Relaxed structures from a DFT study of Se on O's site in ZrSiO4 (I41/amd)

They can include metastable forms and reference structures, such as a clean host or a free molecule. Learned potentials proposed many of the starting structures, and made any amorphous part.

A periodic cell (O63SeSi16Zr16, charge +3, atomic moments summing to 0.7 μB), relaxed in r2SCAN with forces of up to 0.32 eV/Å left:
96
Lattice="6.6226 -6.6226 5.988 6.6226 6.6226 5.988 -6.6226 -6.6226 5.988" pbc="T T T"
O -1.267 -1.875 2.72
O 1.195 -1.786 2.656
Si -0.012 -1.737 3.75
Zr 3.421 1.559 3.883
O 3.272 -2.885 4.133
O 3.254 -0.471 4.183
O 0.04 -0.469 4.767
O 0.007 -2.91 4.864
Si 3.257 -1.704 5.235
Zr -0.008 -4.973 5.253
O 4.486 -4.883 5.589
O -4.627 -5.154 5.687
O 2.064 -4.968 5.657
O -2.139 -4.928 5.698
O 2.116 1.618 5.683
O 4.563 1.595 5.711
O 2.076 -1.705 6.34
O 4.499 -1.691 6.272
Zr 6.523 -1.545 6.578
Si -3.377 -5.072 6.697
Si 3.296 -4.967 6.707
Zr 0.025 -1.666 6.738
Si 3.318 1.615 6.772
Zr 6.613 4.751 6.782
O -0.026 -6.189 7.137
O 6.89 -3.584 7.064
O 6.606 2.776 7.141
O -0.013 -3.737 7.184
O 6.684 0.394 7.177
O -3.682 -3.712 7.699
O 3.307 -6.22 7.756
Se 6.072 -5.953 7.787
O 3.33 -3.779 7.818
O 3.317 0.396 7.829
O 3.306 2.835 7.833
O -3.304 -6.154 7.879
Zr -3.33 -8.303 8.213
Zr 3.272 -8.337 8.233
Si -0.002 -4.977 8.216
Si 7.972 -3.601 8.23
Zr 3.292 -1.68 8.246
Si 6.611 1.595 8.262
O -1.254 -8.258 8.614
O 1.196 -8.259 8.605
O 5.436 -1.623 8.577
O -1.172 -1.587 8.686
O 1.234 -1.596 8.714
O 7.882 -2.013 8.767
O 5.425 -5.196 9.234
O 1.214 -5.002 9.292
O -1.223 -4.933 9.293
O 5.388 1.612 9.321
O 7.835 1.636 9.309
O 7.953 -4.718 9.364
Si -0.028 -8.243 9.654
Zr 3.276 -4.999 9.702
Zr 3.292 1.629 9.725
Zr 9.907 1.684 9.718
Si 6.518 -1.697 9.757
Si 0.03 -1.592 9.8
O 3.305 -7.093 10.13
O 3.32 -2.896 10.149
O 10.042 -2.894 10.096
O 9.927 -0.448 10.145
O 3.196 -9.54 10.212
O 3.332 -0.457 10.155
O -0.031 -9.452 10.729
O -0.048 -7.023 10.734
O 0.011 -2.877 10.803
O 6.449 -2.929 10.783
O 6.662 -0.463 10.761
O -0.038 -0.418 10.95
Zr -0.055 -11.501 11.12
Si 3.271 -8.283 11.24
Zr 0.04 -4.959 11.2
Zr 6.634 -5.018 11.212
Si 3.295 -1.674 11.225
Si 9.949 -1.697 11.209
O 2.098 -4.97 11.631
O 4.541 -4.989 11.59
O 8.702 -1.745 12.246
O 4.52 -8.3 12.312
O 2.073 -8.173 12.345
O 2.065 -1.655 12.3
O 11.151 -1.695 12.314
O 4.508 -1.633 12.297
Si 3.336 -4.941 12.68
Zr 6.604 -1.676 12.701
O 6.619 -6.198 13.111
O 6.621 -3.759 13.116
O 3.325 -6.147 13.784
O 3.326 -3.738 13.76
Zr 3.479 -8.113 14.22
Si 6.616 -4.977 14.18
O 5.392 -4.984 15.254
O 7.816 -4.98 15.28

A periodic cell (O167SeSi42Zr42), relaxed in r2SCAN with forces of up to 0.11 eV/Å left:
252
Lattice="-13.2452 0 5.988 -6.6226 -13.2452 0 3.3113 3.3113 14.9701" pbc="T T T"
O -4.531 -8.263 0.32
Si -3.31 -4.978 0.744
O -6.686 -10.177 1.193
O -9.862 -12.808 1.825
O -3.312 -6.196 1.818
O -3.31 -3.761 1.819
Zr -3.295 -1.666 2.245
Si -6.621 -4.921 2.254
Si -6.632 -11.17 2.444
O -7.847 -8.208 2.699
O -5.403 -8.233 2.7
O -1.227 -1.822 2.668
O -5.393 -1.646 2.672
O -12.017 -11.6 3.311
O -7.843 -4.943 3.317
O -5.401 -4.94 3.32
O -7.87 -11.328 3.449
O -5.398 -11.2 3.487
Zr -9.931 -4.977 3.734
Zr -3.316 -4.967 3.744
Si -6.616 -1.652 3.738
Zr -9.944 -11.582 3.764
Si -6.626 -8.215 3.771
O -9.909 -2.89 4.138
O -9.957 -9.495 4.176
O -9.948 -7.06 4.175
O -3.311 -7.053 4.173
O -3.326 -2.88 4.173
O -3.286 -0.438 4.161
O 0.014 -0.425 4.734
O -13.243 -9.541 4.803
O -13.246 -7.117 4.804
O -6.614 -6.998 4.836
O -6.624 -2.867 4.813
O -6.618 -0.438 4.815
O -6.661 -9.41 4.883
Zr -13.248 -11.617 5.244
Si -9.944 -8.278 5.249
Zr -13.246 -5.08 5.206
Si -9.937 -1.688 5.231
Si -3.312 -1.655 5.239
Zr -6.624 -11.552 5.303
Zr -6.624 -4.943 5.251
O -17.728 -11.475 5.585
O -15.32 -11.603 5.672
O -11.161 -11.6 5.671
O -8.725 -11.61 5.702
O -11.161 -4.987 5.662
O -8.72 -4.973 5.661
O -4.533 -4.96 5.667
O -2.093 -4.967 5.665
O -15.338 -8.302 6.31
O -11.164 -8.298 6.319
O -8.728 -8.265 6.326
O -4.525 -8.278 6.314
O -11.157 -1.805 6.29
O -8.718 -1.659 6.306
O -4.534 -1.651 6.309
O -2.096 -1.647 6.314
Si -16.561 -11.58 6.724
Zr -13.248 -8.35 6.739
Si -9.937 -4.986 6.735
Si -3.312 -4.966 6.735
Zr -13.286 -1.982 6.654
Zr -6.63 -1.66 6.74
Si -9.95 -11.6 6.754
Zr -6.628 -8.254 6.751
O -13.257 -3.933 7.137
O -13.245 -10.406 7.168
O -6.626 -10.373 7.178
O -13.244 -6.304 7.172
O -6.624 -6.176 7.172
O -6.629 -3.743 7.168
O -6.623 0.413 7.172
O -0.004 0.426 7.159
Se -19.536 -12.892 7.293
O -16.569 -10.371 7.812
O -9.947 -10.378 7.822
O -9.945 -6.204 7.808
O -3.313 -6.186 7.805
O -9.91 -3.778 7.82
O -3.31 -3.747 7.809
O -9.935 0.437 7.798
O -3.336 0.429 7.826
Si -13.25 -11.618 8.246
Zr -16.559 -8.28 8.242
Zr -9.939 -8.286 8.241
Zr -3.307 -8.284 8.22
Si -6.622 -4.961 8.242
Zr -9.953 -1.685 8.225
Zr -3.316 -1.657 8.236
Si -0.003 1.641 8.24
Si -13.246 -5.107 8.258
O -14.468 -8.312 8.664
O -12.026 -8.322 8.672
O -7.843 -8.281 8.663
O -5.401 -8.28 8.66
O -11.998 -1.923 8.694
O -7.853 -1.663 8.658
O -5.409 -1.666 8.659
O -1.222 -1.66 8.652
O -14.47 -11.598 9.313
O -12.031 -11.605 9.316
O -14.467 -5.028 9.314
O -12.026 -5.028 9.315
O -7.838 -4.976 9.315
O -5.4 -4.961 9.307
O -1.222 1.639 9.308
O 1.222 1.641 9.298
Zr -16.555 -11.578 9.746
Si -13.249 -8.305 9.738
Si -6.621 -8.284 9.732
Zr -9.927 -4.975 9.732
Zr -3.308 -4.965 9.721
Si -13.241 -1.715 9.716
Si -6.632 -1.664 9.727
Si -0.001 -1.666 9.722
Zr -3.315 1.652 9.736
O -3.308 -7.061 10.131
O -9.986 -0.441 10.136
O -16.513 -9.491 10.167
O -9.924 -9.505 10.165
O -9.93 -7.067 10.157
O -9.891 -2.891 10.168
O -3.312 -2.873 10.153
O -3.312 -0.435 10.155
O -13.248 -9.516 10.817
O -6.623 -9.507 10.8
O -13.247 -7.081 10.807
O -6.622 -7.064 10.804
O -13.278 -2.888 10.85
O -6.628 -2.88 10.803
O -6.628 -0.443 10.799
O 0.004 -0.448 10.796
Si -16.546 -8.271 11.234
Si -9.928 -8.282 11.232
Si -3.31 -8.287 11.189
Zr -13.247 -4.982 11.241
Zr -6.62 -4.971 11.229
Si -9.94 -1.656 11.219
Si -3.314 -1.653 11.224
Zr -6.62 1.643 11.233
Zr 0.003 1.645 11.219
O -4.528 -4.948 11.639
O -2.087 -4.948 11.638
O 2.09 1.614 11.62
O -17.769 -11.625 11.687
O -15.334 -11.608 11.651
O -11.152 -4.971 11.652
O -8.709 -4.987 11.653
O -4.529 1.657 11.654
O -2.089 1.657 11.65
O -15.331 -8.269 12.31
O -11.147 -8.282 12.303
O -8.708 -8.278 12.307
O -4.534 -8.277 12.255
O -11.158 -1.666 12.294
O -8.719 -1.633 12.292
O -4.533 -1.642 12.296
O -2.093 -1.647 12.295
Zr -13.238 -8.289 12.728
Zr -6.621 -8.282 12.723
Si -9.931 -4.976 12.72
Si -3.307 -4.927 12.706
Zr -13.25 -1.666 12.714
Zr -6.627 -1.661 12.718
Zr -0.004 -1.667 12.714
Si -9.919 1.638 12.736
Si -3.307 1.667 12.72
O -6.61 -10.38 13.145
O -13.239 -6.194 13.147
O -6.61 -6.187 13.149
O -6.626 -3.749 13.142
O -6.617 0.429 13.148
O -0.014 0.423 13.135
O -13.241 -10.379 13.151
O -13.244 -3.754 13.16
O -16.541 -10.38 13.795
O -9.928 -10.362 13.793
O -9.932 -6.192 13.796
O -3.306 -6.136 13.78
O -9.926 -3.754 13.786
O -3.308 -3.702 13.775
O -9.911 0.423 13.812
O -3.306 0.45 13.793
Zr -3.301 -8.213 14.11
Zr -9.921 -8.278 14.224
Si -13.241 -4.977 14.223
Si -6.618 -4.964 14.219
Zr -9.934 -1.669 14.215
Zr -3.311 -1.619 14.214
Si -6.615 1.647 14.222
Si -0.011 1.64 14.208
O -14.458 -8.287 14.645
O -12.016 -8.287 14.646
O -5.386 -8.253 14.615
O -12.026 -1.666 14.639
O -7.84 -1.673 14.637
O -5.4 -1.656 14.642
O -1.219 -1.651 14.642
O -7.823 -8.294 14.657
O -14.462 -4.981 15.291
O -12.021 -4.977 15.292
O -7.838 -4.974 15.29
O -5.4 -4.931 15.292
O -7.834 1.646 15.291
O 1.213 1.58 15.272
O -5.395 1.651 15.291
O -1.218 1.667 15.292
Si -13.238 -8.289 15.716
Si -6.584 -8.279 15.715
Zr -9.927 -4.977 15.708
Zr -3.31 -4.863 15.699
Si -6.622 -1.664 15.711
Zr -9.928 1.635 15.71
Zr -3.307 1.673 15.718
O -16.554 -9.512 16.122
O -9.927 -9.496 16.14
O -9.927 -7.064 16.142
O -9.93 -2.898 16.126
O -3.306 -2.819 16.143
O -9.934 -0.462 16.14
O -3.309 -0.4 16.144
O -13.239 -9.508 16.789
O -13.236 -7.066 16.785
O -6.602 -7.056 16.787
O -13.251 -2.885 16.782
O -6.619 -2.879 16.79
O -6.628 -0.444 16.779
Si -9.926 -8.281 17.215
Zr -13.24 -4.973 17.21
Zr -6.616 -4.969 17.219
Si -9.934 -1.686 17.204
Zr -6.62 1.648 17.21
O -11.148 -4.99 17.628
O -8.709 -4.991 17.631
O -8.712 1.612 17.617
O -4.526 1.669 17.639
O -15.332 -8.277 18.244
O -11.145 -8.291 18.286
O -11.156 -1.715 18.273
O -8.715 -1.707 18.278
Zr -13.231 -8.278 18.704
Si -9.93 -5.018 18.696
Si -9.938 1.622 18.681
O -13.225 -6.175 19.114
O -13.245 -3.748 19.135
O -6.651 2.864 19.149
O -9.953 0.345 19.712
O -9.947 2.833 19.733
Si -13.244 -4.971 20.206
O -12.023 -1.683 20.626

A periodic cell (O167SeSi42Zr42, charge +4), relaxed in r2SCAN:
252
Lattice="-13.2452 0 5.988 -6.6226 -13.2452 0 3.3113 3.3113 14.9701" pbc="T T T"
O -4.571 -8.23 0.379
Si -3.304 -4.928 0.743
O -6.455 -10.457 1.156
O -10.042 -12.798 1.819
O -3.322 -6.154 1.828
O -3.272 -3.724 1.832
Se -7.251 -12.671 2.078
Si -6.611 -4.948 2.249
Si -5.306 -10.3 2.267
Zr -3.406 -1.641 2.25
O -7.825 -8.26 2.603
O -5.42 -8.693 2.737
O -5.422 -1.667 2.678
O -1.135 -1.242 2.677
O -12.073 -11.581 3.341
O -7.829 -4.977 3.316
O -5.383 -4.933 3.308
O -7.854 -11.764 3.401
O -5.28 -11.323 3.478
Zr -9.927 -4.975 3.74
Zr -10.038 -11.573 3.765
Si -6.739 -8.321 3.784
Zr -3.31 -4.928 3.766
Si -6.644 -1.657 3.754
O -3.344 -7.077 4.139
O -3.23 -2.831 4.141
O -9.905 -9.499 4.166
O -9.927 -7.071 4.157
O -9.919 -2.885 4.174
O -3.348 -0.418 4.16
O -13.266 -9.532 4.828
O -6.783 -9.53 4.84
O -13.255 -7.112 4.816
O -6.549 -7.069 4.751
O -6.627 -2.878 4.819
O -6.629 -0.438 4.824
O 0.193 -0.409 4.838
Si -9.917 -8.278 5.242
Zr -13.243 -5.061 5.209
Zr -6.624 -4.959 5.232
Si -9.895 -1.663 5.232
Si -3.285 -1.629 5.244
Zr -13.269 -11.611 5.268
Zr -6.596 -11.594 5.326
O -2.097 -4.964 5.647
O -4.526 -4.938 5.645
O -17.877 -11.79 5.668
O -15.39 -11.557 5.719
O -11.166 -11.579 5.677
O -8.713 -11.598 5.656
O -11.167 -4.977 5.673
O -8.717 -4.995 5.653
O -4.54 -8.357 6.263
O -15.365 -8.314 6.341
O -11.143 -8.301 6.303
O -8.7 -8.252 6.314
O -11.132 -1.653 6.3
O -8.701 -1.653 6.332
O -4.511 -1.67 6.303
O -2.058 -1.603 6.303
Si -16.638 -11.728 6.7
Si -9.926 -11.591 6.739
Zr -13.199 -8.325 6.721
Si -9.933 -4.994 6.73
Si -3.312 -4.96 6.728
Zr -13.158 -1.904 6.668
Zr -6.592 -1.67 6.745
Zr -6.618 -8.282 6.766
O -6.616 -6.194 7.132
O -13.254 -10.387 7.174
O -6.596 -10.383 7.185
O -13.242 -6.246 7.151
O -13.297 -3.822 7.177
O -6.634 -3.756 7.15
O -6.632 0.426 7.171
O 0.015 0.434 7.187
O -16.974 -10.376 7.695
O -9.916 -10.372 7.808
O -9.94 -6.206 7.808
O -3.328 -6.193 7.778
O -9.927 -3.765 7.795
O -3.299 -3.74 7.798
O -3.309 0.437 7.809
O -9.949 0.435 7.883
Si -13.23 -11.605 8.248
Zr -9.914 -8.291 8.242
Zr -3.305 -8.283 8.21
Zr -16.405 -8.141 8.235
Si -13.249 -5.06 8.25
Si -6.627 -4.98 8.219
Zr -9.875 -1.718 8.245
Zr -3.295 -1.648 8.24
Si 0.024 1.647 8.271
O -5.396 -8.286 8.649
O -12.006 -1.796 8.61
O -14.424 -8.286 8.654
O -12.006 -8.307 8.652
O -7.827 -8.291 8.658
O -7.826 -1.658 8.671
O -5.39 -1.654 8.654
O -1.205 -1.658 8.669
O -14.474 -11.567 9.298
O -12.018 -11.602 9.319
O -14.477 -5.034 9.3
O -12.027 -4.994 9.301
O -7.847 -4.986 9.292
O -5.409 -4.972 9.286
O -1.201 1.65 9.328
O 1.242 1.646 9.341
Si -13.2 -8.3 9.745
Si -6.61 -8.29 9.735
Zr -9.929 -5.005 9.73
Zr -3.323 -4.953 9.7
Si -6.599 -1.656 9.74
Zr -3.286 1.654 9.731
Si 0.009 -1.658 9.751
Si -13.119 -1.617 9.767
Zr -16.445 -11.703 9.908
O -16.465 -9.513 10.089
O -3.319 -7.044 10.123
O -9.927 -9.51 10.157
O -9.938 -7.078 10.157
O -9.915 -2.914 10.153
O -3.309 -2.868 10.154
O -9.953 -0.498 10.191
O -3.297 -0.429 10.155
O -13.324 -2.867 10.747
O -13.237 -9.518 10.808
O -6.613 -9.503 10.816
O -13.233 -7.071 10.798
O -6.622 -7.067 10.799
O -6.61 -2.876 10.805
O -6.62 -0.43 10.805
O 0.016 -0.441 10.829
Si -16.547 -8.316 11.201
Si -9.943 -8.295 11.232
Si -3.326 -8.263 11.176
Zr -13.243 -4.983 11.227
Zr -6.639 -4.97 11.209
Si -3.305 -1.648 11.226
Si -9.924 -1.729 11.261
Zr -6.557 1.646 11.259
Zr 0.017 1.652 11.257
O -11.162 -4.968 11.647
O -8.725 -4.987 11.646
O -4.55 -4.955 11.627
O -2.102 -4.949 11.64
O -17.727 -11.622 11.725
O -15.299 -11.645 11.71
O -4.501 1.665 11.66
O -2.062 1.664 11.668
O 2.109 1.695 11.704
O -15.339 -8.285 12.28
O -11.162 -8.294 12.305
O -8.725 -8.291 12.304
O -4.534 -8.265 12.274
O -11.148 -1.729 12.322
O -8.704 -1.679 12.318
O -4.523 -1.635 12.302
O -2.09 -1.648 12.308
Zr -13.245 -8.285 12.732
Zr -6.663 -8.279 12.714
Si -9.943 -4.98 12.722
Si -3.333 -4.925 12.678
Zr -6.615 -1.665 12.731
Zr 0.001 -1.662 12.732
Si -3.282 1.676 12.731
Zr -13.228 -1.668 12.765
Si -9.894 1.624 12.802
O -13.256 -6.188 13.138
O -6.642 -6.194 13.131
O -13.252 -3.752 13.132
O -6.648 -3.752 13.143
O -13.241 -10.38 13.161
O -6.591 -10.363 13.19
O -6.593 0.427 13.165
O 0.042 0.433 13.178
O -16.514 -10.384 13.833
O -9.919 -10.363 13.815
O -9.951 -6.198 13.797
O -3.332 -6.14 13.775
O -9.93 -3.768 13.804
O -3.349 -3.719 13.776
O -3.3 0.456 13.803
O -9.909 0.406 13.855
Zr -3.352 -8.205 14.07
Zr -9.947 -8.276 14.229
Si -13.258 -4.97 14.214
Si -6.675 -4.977 14.198
Zr -3.307 -1.599 14.204
Si -6.619 1.647 14.237
Zr -9.918 -1.683 14.25
Si 0.039 1.652 14.251
O -14.471 -8.275 14.64
O -7.845 -8.247 14.641
O -5.39 -8.247 14.64
O -12.035 -8.279 14.651
O -12.018 -1.663 14.665
O -7.828 -1.663 14.655
O -5.381 -1.675 14.659
O -1.218 -1.633 14.657
O -14.475 -4.968 15.287
O -12.043 -4.968 15.293
O -7.863 -4.988 15.303
O -5.435 -4.983 15.259
O -7.832 1.639 15.32
O -1.2 1.644 15.311
O -5.398 1.656 15.307
O 1.257 1.638 15.351
Zr -3.418 -4.857 15.605
Si -13.257 -8.277 15.717
Si -6.632 -8.262 15.712
Zr -9.965 -4.983 15.711
Si -6.609 -1.663 15.723
Zr -3.324 1.667 15.716
Zr -9.918 1.647 15.761
O -16.557 -9.496 16.131
O -3.315 -0.435 16.134
O -9.947 -9.504 16.162
O -9.96 -7.067 16.154
O -9.932 -2.896 16.151
O -3.257 -2.891 16.173
O -9.922 -0.442 16.188
O -13.261 -9.495 16.797
O -13.26 -7.064 16.803
O -6.585 -7.064 16.81
O -13.246 -2.88 16.811
O -6.608 -2.891 16.79
O -6.618 -0.449 16.804
Si -9.974 -8.282 17.225
Zr -13.264 -4.966 17.214
Zr -6.671 -4.965 17.213
Si -9.928 -1.681 17.227
Zr -6.616 1.646 17.218
O -8.731 -5.005 17.648
O -4.536 1.652 17.642
O -11.183 -5.002 17.65
O -8.699 1.714 17.694
O -15.369 -8.254 18.27
O -11.184 -8.286 18.314
O -11.143 -1.695 18.308
O -8.71 -1.706 18.302
Zr -13.253 -8.291 18.684
Si -9.959 -5.016 18.707
Si -9.921 1.695 18.755
O -6.58 2.877 19.144
O -13.327 -6.22 19.189
O -13.26 -3.763 19.161
O -9.895 0.411 19.779
O -9.944 2.872 19.918
Si -13.292 -4.978 20.234
O -12.012 -1.67 20.645

A periodic cell (O167SeSi42Zr42, charge -2), relaxed in r2SCAN:
252
Lattice="-13.2452 0 5.988 -6.6226 -13.2452 0 3.3113 3.3113 14.9701" pbc="T T T"
O -4.53 -8.232 0.279
Si -3.306 -4.952 0.739
O -6.625 -10.188 1.028
Se -6.628 -12.762 1.482
O -9.906 -12.799 1.826
O -3.264 -6.167 1.808
O -3.337 -3.743 1.82
Si -6.623 -4.933 2.235
Zr -3.287 -1.652 2.25
Si -6.628 -10.605 2.642
O -7.9 -8.013 2.631
O -5.348 -8.016 2.632
O -1.251 -1.87 2.715
O -5.393 -1.648 2.674
O -12.018 -11.581 3.324
O -7.849 -4.965 3.295
O -5.402 -4.974 3.3
O -7.875 -11.342 3.516
O -5.38 -11.342 3.514
Si -6.624 -8.514 3.638
Zr -9.934 -4.972 3.734
Zr -3.315 -4.963 3.735
Si -6.612 -1.682 3.748
Zr -9.895 -11.568 3.779
O -9.914 -2.881 4.15
O -9.931 -9.469 4.179
O -9.984 -7.032 4.189
O -3.266 -7.029 4.188
O -3.349 -2.885 4.185
O -3.283 -0.438 4.168
O -13.25 -9.52 4.812
O -6.626 -7.151 4.77
O -13.247 -7.085 4.812
O -6.62 -2.91 4.806
O -6.616 -0.456 4.818
O -0.002 -0.461 4.79
O -6.622 -9.472 5.063
Zr -13.25 -11.613 5.246
Zr -6.624 -5.09 5.197
Zr -13.242 -5.02 5.229
Si -9.924 -1.671 5.234
Si -3.314 -1.655 5.241
Zr -6.629 -11.587 5.335
Si -9.95 -8.257 5.252
O -17.744 -11.533 5.604
O -15.333 -11.594 5.69
O -11.167 -11.585 5.68
O -8.73 -11.633 5.75
O -11.154 -4.96 5.667
O -8.715 -4.986 5.652
O -4.536 -4.989 5.657
O -2.09 -4.948 5.671
O -15.334 -8.29 6.3
O -11.176 -8.29 6.321
O -8.752 -8.25 6.348
O -4.5 -8.246 6.348
O -11.136 -1.741 6.302
O -2.1 -1.661 6.321
O -8.708 -1.65 6.305
O -4.533 -1.641 6.315
Si -16.584 -11.579 6.742
Zr -13.258 -8.322 6.746
Zr -6.627 -8.28 6.738
Si -9.927 -4.972 6.732
Si -3.319 -4.966 6.729
Zr -13.245 -1.826 6.677
Zr -6.63 -1.689 6.725
Si -9.968 -11.597 6.772
O -6.63 -6.189 7.143
O -13.25 -3.86 7.136
O -13.249 -10.396 7.168
O -13.247 -6.256 7.174
O -6.63 -3.754 7.155
O -6.627 0.413 7.171
O -0.007 0.398 7.202
O -6.631 -10.393 7.257
O -16.611 -10.357 7.812
O -9.959 -10.376 7.842
O -9.949 -6.188 7.81
O -3.298 -6.179 7.807
O -9.901 -3.761 7.813
O -3.329 -3.746 7.802
O -9.967 0.44 7.812
O -3.36 0.432 7.844
Si -13.265 -11.613 8.242
Zr -16.594 -8.25 8.228
Zr -9.938 -8.277 8.239
Zr -3.313 -8.277 8.232
Si -13.246 -5.04 8.244
Si -6.628 -4.971 8.216
Zr -9.96 -1.658 8.23
Zr -3.322 -1.652 8.235
Si -0.006 1.615 8.279
O -14.469 -8.301 8.662
O -12.025 -8.302 8.674
O -7.855 -8.276 8.679
O -5.396 -8.276 8.678
O -11.996 -1.871 8.701
O -7.857 -1.661 8.655
O -5.411 -1.667 8.658
O -1.228 -1.664 8.662
O -14.483 -11.589 9.311
O -12.044 -11.6 9.318
O -14.461 -4.991 9.316
O -12.025 -5.002 9.311
O -7.841 -4.986 9.3
O -5.407 -4.979 9.287
O -1.231 1.609 9.343
O 1.222 1.611 9.336
Zr -9.949 -11.585 9.748
Si -13.254 -8.292 9.733
Si -6.626 -8.287 9.734
Zr -9.933 -4.965 9.726
Zr -3.313 -4.962 9.71
Si -13.246 -1.708 9.722
Si -6.637 -1.659 9.721
Si -0.004 -1.662 9.726
Zr -16.609 -11.571 9.762
O -3.307 -7.051 10.145
O -3.317 -2.866 10.147
O -16.566 -9.47 10.171
O -9.932 -9.497 10.175
O -9.935 -7.056 10.161
O -9.903 -2.889 10.173
O -9.968 -0.441 10.151
O -3.319 -0.429 10.159
O -13.246 -9.505 10.814
O -6.631 -9.509 10.804
O -13.248 -7.07 10.806
O -6.627 -7.064 10.804
O -13.243 -2.896 10.85
O -6.633 -2.876 10.793
O -6.635 -0.439 10.796
O 0.003 -0.448 10.806
Zr -13.26 -11.59 11.223
Si -16.548 -8.254 11.238
Si -9.931 -8.271 11.236
Si -3.309 -8.274 11.215
Zr -13.248 -4.974 11.236
Zr -6.629 -4.971 11.211
Si -9.94 -1.655 11.226
Si -3.316 -1.649 11.223
Zr 0 1.651 11.241
O -8.718 -4.975 11.646
O -4.536 -4.925 11.614
O -2.089 -4.924 11.617
O 2.094 1.643 11.645
O -17.772 -11.642 11.735
O -15.334 -11.585 11.667
O -11.156 -4.969 11.656
O -4.54 1.667 11.658
O -2.099 1.671 11.664
O -15.321 -8.28 12.308
O -11.152 -8.268 12.305
O -8.713 -8.269 12.311
O -4.541 -8.274 12.264
O -11.151 -1.66 12.309
O -8.718 -1.636 12.296
O -4.539 -1.634 12.289
O -2.094 -1.638 12.289
Zr -13.242 -8.283 12.727
Zr -6.617 -8.271 12.73
Si -9.933 -4.967 12.722
Si -3.313 -4.917 12.681
Zr -13.249 -1.671 12.714
Zr -6.631 -1.651 12.714
Zr 0.001 -1.658 12.715
Si -3.32 1.682 12.728
Si -9.912 1.644 12.758
O -13.239 -6.192 13.15
O -6.639 -6.168 13.125
O -6.645 -3.734 13.127
O -6.623 0.441 13.147
O -0.022 0.436 13.136
O -13.24 -10.368 13.154
O -6.616 -10.371 13.155
O -13.239 -3.753 13.164
O -3.313 -6.128 13.729
O -3.315 -3.685 13.742
O -16.54 -10.376 13.82
O -9.942 -10.346 13.798
O -9.933 -6.183 13.798
O -9.927 -3.746 13.79
O -9.894 0.429 13.832
O -3.316 0.463 13.797
Zr -9.924 -8.266 14.233
Zr -3.31 -8.219 14.195
Si -13.238 -4.975 14.224
Si -6.636 -4.952 14.201
Zr -9.937 -1.66 14.223
Zr -3.314 -1.605 14.21
Si -0.011 1.648 14.22
Si -6.616 1.657 14.223
O -12.02 -8.277 14.649
O -5.437 -8.22 14.585
O -12.025 -1.665 14.65
O -7.847 -1.647 14.633
O -5.412 -1.636 14.635
O -1.214 -1.639 14.633
O -14.459 -8.28 14.65
O -7.848 -8.271 14.675
O -5.408 -4.916 15.248
O -14.461 -4.975 15.286
O -12.018 -4.974 15.294
O -7.848 -4.966 15.279
O 1.202 1.575 15.285
O -7.832 1.659 15.296
O -5.395 1.663 15.292
O -1.231 1.677 15.287
Si -13.24 -8.28 15.721
Si -6.595 -8.263 15.724
Zr -9.92 -4.97 15.725
Zr -3.312 -4.841 15.655
Si -6.632 -1.639 15.708
Zr -9.926 1.651 15.731
Zr -3.304 1.683 15.731
O -16.554 -9.499 16.139
O -9.93 -2.883 16.135
O -3.312 -2.777 16.073
O -9.936 -9.485 16.153
O -9.94 -7.054 16.153
O -9.931 -0.447 16.153
O -3.31 -0.383 16.154
O -13.234 -9.5 16.791
O -13.236 -7.057 16.785
O -6.57 -7.039 16.793
O -13.249 -2.882 16.782
O -6.664 -2.849 16.781
O -6.625 -0.42 16.777
Si -9.926 -8.271 17.231
Zr -13.238 -4.969 17.208
Zr -6.585 -4.936 17.209
Si -9.933 -1.67 17.215
Zr -6.613 1.66 17.215
O -11.149 -4.974 17.637
O -8.714 -4.975 17.635
O -8.709 1.641 17.625
O -4.523 1.664 17.645
O -15.322 -8.273 18.252
O -11.152 -8.286 18.298
O -11.157 -1.69 18.278
O -8.716 -1.678 18.288
Zr -13.246 -8.275 18.72
Si -9.927 -4.991 18.708
Si -9.928 1.648 18.701
O -13.23 -6.173 19.113
O -13.227 -3.74 19.12
O -6.63 2.869 19.14
O -9.931 0.38 19.725
O -9.926 2.855 19.76
Si -13.234 -4.96 20.193
O -12.024 -1.648 20.619
